vdW-DF predicts that KAgSe (space group P4/nmm) has a volume of 28.1 Å3/atom. Experiment gives it a volume of 25.84 Å³/atom (diffraction).

mTASK gives the (111) face of MoCr (space group Fd-3m, cubic) (t_film = 13.8 Å) a work function Φ of 3.76 eV.

r2SCAN meta-GGA gives Na_Rh in CsCl-type RhIn (site fraction 1/16) a ΔE_sub of 1.38 eV.

r2SCAN meta-GGA gives neutral Pd_Ga (5-fold site) in Y2Pd4Ga3Ge (space group P-4m2, tetragonal) (30 atoms per supercell) an average outward breathing displacement of the defect's nearest neighbours of 0.082 Å and a largest host-atom relaxation distance of 0.521 Å.